DFT results

Q: What does HSE06@PBE give for a two-dimensional (2D) nanosheet of Ga2TeSe (+1% uniaxial strain in its plane, at right angles to a shortest lattice vector)?
A: The calculated lowest direct bandgap is 1.888 eV.

Q: What does GGA-PBEsol give for BeZnSnGeP4 (I-4)?
A: The average electron effective mass is 0.44 m0.

Q: What does GGA-PBEsol give for a two-dimensional (2D) nanosheet of Bi4SeTe5 (+3.6% uniaxial strain in its plane, at right angles to a shortest lattice vector)?
A: The energy relative to the unstrained structure is 6.783 meV atom⁻¹ and the uniaxial stress (tension positive) is 1.904 N/m.

Task: estimate the optB86b-vdW result for TiSnS4 (P-3m1).
Answer: hole effective mass (harmonic mean over directions) 0.729 m0

Task: estimate the GGA-PBEsol result for MnInAl (Fmmm).
Answer: magnetic moment per atom 0.48 μ_B/atom

Q: What does GGA-PBEsol give for Au2GaAl3 (Pmmm) (at 9 GPa) (remark: doubtful: it relaxed to a cell whose proportions differ from the given one's by over 8%)?
A: The volume per atom is 17.4 Å3/atom.

Q: What does GGA-PBEsol give for LuRhCo (Imma) (+1.5% biaxial strain in the (001) plane)?
A: The calculated VBM–CBM gap is 0.00 eV.

Task: estimate the MACE-MPA-0 (machine-learned potential) result for KLaHf2O6 (Fm-3m).
Answer: Voigt–Reuss–Hill shear modulus 92.25 GPa, modulus of elasticity (Hill average) 233.5 GPa, c11 332.1 GPa, c12 83.05 GPa, c44 75.35 GPa and Poisson's ratio νH in the Hill approximation 0.266

Q: What does GGA-PBEsol give for InAlSb2 (P3m1) (+1.5% uniaxial strain along [11-20], other dimensions held) (remark: without LO-TO splitting)?
A: The highest-frequency Γ mode without LO–TO splitting is 301 cm^-1.

Q: What does DFT-LDA give for SbB2N3 (Amm2) (remark: doubtful: it includes the strain energy of another functional's geometry)?
A: The formation energy from the elements is -0.40 eV per atom.

Q: What does GGA-PBEsol give for InGa3N4 (Pm)?
A: The hole effective mass (harmonic mean over directions) is 0.336 m0.

Task: estimate the GGA-PBEsol result for sillimanite (Al2SiO5) (Pnma) (-3% biaxial strain in the (100) plane).
Answer: average electron effective mass 0.43 m0

Task: estimate the GGA-PBE result for La2YLuO6 (P3m1) (+1% uniaxial strain along [11-20]).
Answer: a 3.780 Å, lattice parameter c 11.93 Å, volumetric mass density 7.107 g/cm^3, mean nearest-neighbour distance 2.326 Å, distance from lanthanum to the closest atom in its first coordination shell 2.303 Å and distance from La to its farthest first-shell neighbor 2.752 Å

Task: estimate the MACE-MPA-0 (machine-learned potential) result for WCoPtNi (Pmmm) (+1.6% biaxial strain in the (001) plane, other dimensions held).
Answer: energy relative to the unstrained structure 11.23 meV atom⁻¹ and avg. in-plane stress (+ = tension) 8.121 GPa

Task: estimate the PW91 result for Zr4CdAlC2 (P-6m2).
Answer: electronic DOS in a window of about ±0.2 eV centered on the Fermi energy 0.582 states/eV per atom

Task: estimate the PET-MAD-S 1.6 (machine-learned potential) result for InAl3N3As (P3m1).
Answer: volume per atom 14.2 Å3/atom

Q: What does r2SCAN0 give for Al3PAsSb (P3m1)?
A: The calculated lowest direct bandgap is 2.359 eV.

Task: estimate the PET-OMat-S (machine-learned potential) result for stannite CuZn2GaSe4 (I-42m).
Answer: volume per atom 23.1 Å3/atom

Task: estimate the GGA-PBEsol result for rock-salt TaC (Fm-3m).
Answer: volume per atom 10.9 Å3/atom
Experiment gives TaC (Fm-3m) a volume of 11.04 Å³/atom (diffraction).

Task: estimate the GGA-PBEsol result for SiSn (P63mc) (remark: without LO-TO splitting).
Answer: highest-frequency Γ mode without LO–TO splitting 344 cm^-1

Q: What does DFT-LDA give for AgGaS2 (Amm2)?
A: The volume per atom is 20.9 Å3/atom.
Experiment gives AgGaS2 (I-42d) a volume of 21.15 Å³/atom (diffraction).

Task: estimate the GGA-PBEsol result for K2PbSnF6 (P4/mmm).
Answer: hole effective mass (harmonic mean over directions) 0.262 m0

Task: estimate the r2SCAN+D3(BJ)-ATM result for 1T-PtSe2 (P-3m1) (remark: doubtful: it relaxed to a cell whose proportions differ from the given one's by over 8%).
Answer: volume per atom 21.5 Å3/atom
When PtSe2 (P-3m1) is measured, the volume is 20.18 Å³/atom (diffraction).

Task: estimate the r²SCAN result for Ti4GeSi7 (C2) (remark: doubtful: the average over energy may be far from the value at the Fermi level itself, and can even change the other way).
Answer: electronic DOS in a window of about ±0.4 eV centered on the Fermi energy 0.338 states/eV per atom

Q: What does GGA-PBEsol give for ZrHfO4 (P-4m2)?
A: The calculated VBM–CBM gap is 4.19 eV.

Q: What does revPBE give for MgNiTe2 (P-4m2)?
A: The volume per atom is 29.8 Å3/atom.

Q: What does r²SCAN give for In2GeSiO7 (Cm) (+1.5% biaxial strain in the (100) plane, other dimensions held)?
A: The energy relative to the unstrained structure is 5.743 meV atom⁻¹ and the avg. in-plane stress (+ = tension) is 4.800 GPa.

Q: What does GGA-PBE give for HfNbP2 (P-3m1) (P-3m1 order with 25% unlike pairs) (remark: doubtful: it includes the strain energy of another functional's geometry)?
A: The formation energy from the elements is -1.04 eV per atom.

Q: What does r²SCAN give for In5ScN6 (P31m)?
A: The θD from the mean sound velocity is 390.7 K.

Task: estimate the r²SCAN result for Mg2Pt (P6222) (-2% biaxial strain in the (10-10) plane).
Answer: lattice parameter c 12.90 Å, volumetric mass density 7.404 g/cm^3, mean nearest-neighbour distance 2.686 Å, distance from magnesium to the closest atom in its first coordination shell 2.646 Å, distance from Mg to its farthest first-shell neighbor 3.574 Å and relative change in the (10-10) interplanar spacing 1.512 %

Q: What does DFT-LDA give for a two-dimensional (2D) nanosheet of SnS2?
A: The average electron effective mass is 0.36 m0.

Q: What does GGA-PBE give for Hf9Co2As4 (P4/mbm)?
A: The highest spin magnetic moment among all atomic sites is 0.000 μ_B.